Simulation summary

Formula, Space group, Case, Theory, Remark, Result, observed
Mn2Al3Si3O11(OH)3, P21/m, -, MS2, -, lattice constant a 8.645 Å; lattice constant b 5.742 Å; lattice constant c 9.689 Å; cell angle β 109.14 degrees, -
monoclinic Na2ZnGe2S6, #9, r2SCAN-optimized structure, PBE0, -, calculated band gap 4.20 eV, band gap 3.25 eV
perovskite samarium scandium oxide, -, -, revTPSS, -, bulk modulus 171 GPa, -
pyrite-type PtSb2, Pa-3, -, MS2, -, isotropic shear modulus 67.0 GPa; isotropic Young's modulus 170 GPa; isotropic Poisson's ratio 0.269; elastic constant C11 245 GPa; elastic constant C12 61.2 GPa; elastic constant C13 61.2 GPa, "C11 260 GPa (pyrite, single crystal, 298 K, ultrasonic pulse-echo), C12 68 GPa (pyrite, single crystal, 298 K, ultrasonic pulse-echo)"
Fe4O5, Cmcm, -, rVV10, in its own antiferromagnetic order, net moment 0.00 μB per atom, -
monoclinic SrMgF4 (strontium magnesium tetrafluoride), #4, -, revPBE, -, energy of formation -3.58 eV per atom, -
rhodochrosite (manganous carbonate), #167, -, B3LYP, -, isotropic shear modulus 45.0 GPa; isotropic Young's modulus 118 GPa; isotropic Poisson's ratio 0.309; elastic constant C11 203 GPa; elastic constant C12 86.7 GPa; elastic constant C13 66.1 GPa, "C11 224 GPa (Brillouin scattering), C12 93 GPa (Brillouin scattering), C13 76 GPa (Brillouin scattering)"
CuAl2-type iron digermanide, -, -, optB86b-vdW, -, spin moment of Fe 1.47 μB, "ordered moment 1 μB (for Fe, 4.2 K, approximate)"
scheelite-type barium molybdate(VI), #88, -, revPBE+D3, -, highest phonon at Γ with LO-TO splitting 886 cm⁻¹, -
hexagonal Fe2P (diiron phosphide), #189, -, r²SCANh, -, volume 11.9 Å³ per atom, volume 11.46 Å³/atom (diffraction)
orthorhombic CsSCN (caesium thiocyanate), #62, -, optB86b-vdW, -, energy of formation -0.54 eV per atom, "formation enthalpy -50 kcal/mol (298 K, thiocyanate)"
B20 cobalt monosilicide, -, -, "PET-OMat (a learned potential that was trained on PBE), at its own relaxed structure and not DFT's", -, volume 10.9 Å³ per atom, -
orthorhombic BaSm2ZnO5, #62, -, PBE0, -, static permittivity 23.2, "static permittivity 18.5 (ceramic, microwave frequency (GHz))"
TiMn2 Laves phase, -, -, HSE06, -, net moment 0.03 μB per atom, -
monoclinic Ba2V4Te3O18, #15, -, PBEsol, -, energy of formation -2.16 eV per atom, -
cubic Bi4Si3O12 (bismuth orthosilicate), #220, -, PBE, -, elastic constant C33 121 GPa; elastic constant C44 47.0 GPa; elastic constant C66 47.0 GPa, -